TlCuS (space group P4/nmm) by rVV10 → atomic volume 21.6 Å^3/atom
hexagonal C2InMgTi4 (space group #187) by GGA-PBEsol → atomic volume 14.9 Å^3/atom
HfO2 (space group Pnma) by GGA-PBEsol (remark: doubtful: two programs disagree under PBEsol) → atomic volume 11.5 Å^3/atom; vs expt.: HfO2 (P21/c): volume 11.53 Å³/atom (diffraction)
rhombohedral AsHfPZr (space group #160) by r2SCAN+SOC → atomic volume 19.1 Å^3/atom
tetragonal AsGeNi5 (space group #123) by GGA-PBEsol → atomic volume 11.8 Å^3/atom
tetragonal As2CsMg4P (space group #123) by r2SCAN+SOC → atomic volume 26.4 Å^3/atom
tetragonal HfMnRuTi (space group #99) by PET-OMat-S (machine-learned potential) → atomic volume 15.2 Å^3/atom
monoclinic Bi2SeTe2 (space group #11) by MS1 → atomic volume 33.3 Å^3/atom